DFT results

r2SCAN+D3(BJ) predicts that ZrTaSeTe$_3$ (P3m1) (+1% biaxial strain in the (0001) plane, other dimensions held) has a nearest-neighbor distance averaged over all atoms of 2.781 Å, a shortest Zr–neighbor distance in the first coordination shell of 2.677 Å and a distance from Zr to its farthest first-shell neighbor of 2.898 Å.
DFT-LDA predicts that ScNiSn (F$\bar{4}$3m) (remark: without LO-TO splitting) has a highest optical phonon frequency at Γ of 234 cm^-1.
HSE predicts that HfPb$_2$ (Cmcm) has a computed bandgap of 0.00 eV.
r²SCAN predicts that Cu$_2$Te$_2$Se (R$\bar{3}$m) (remark: without LO-TO splitting) has a highest optical phonon frequency at Γ of 147 cm^-1.
r²SCAN predicts that KRbTeSe (P3m1) has an electron effective mass m* of 0.27 m₀.
r²SCAN predicts that In$_2$AlN$_2$As (P3m1) has a wavenumber of the lowest-lying optical phonon at the Brillouin zone centre (negative if imaginary) of 26.01 cm^-1.
r²SCAN gives Ga5P2As2Sb (I-4m2) a hole effective mass (harmonic mean over directions) of 0.153 m₀, a Hill shear modulus of 47.24 GPa, a Young's modulus (Voigt–Reuss–Hill average) of 116.7 GPa, an elastic stiffness constant C$_{11}$ of 146.0 GPa and an elastic stiffness constant C$_{12}$ of 24.39 GPa.
GGA-PBEsol gives rhombohedral tetraaluminium tricarbide (R$\bar{3}$m) a mean atomic volume of 11.5 Å³ per atom. Experimentally, it has a volume of 11.42 Å³/atom (diffraction).
GGA-PBEsol gives Ga$_2$AlP$_2$As (I$\bar{4}$m2) (at 4 GPa) (remark: without LO-TO splitting) a highest optical phonon frequency at Γ of 451 cm^-1.
GGA-PBEsol gives VPt$_2$ (Cmcm) a DOS near E$_F$ (about ±0.2 eV) of 0.933 states/eV per atom.
BLYP predicts that SrSn$_2$Te$_3$ (P$\bar{3}$m1) (on the lattice of CaSn2Te3) has a computed bandgap of 0.88 eV.
GGA-PBEsol gives Zr$_4$AuAg (P4/mmm) a wavenumber of the lowest-lying optical phonon at the Brillouin zone centre (negative if imaginary) of 66.58 cm^-1.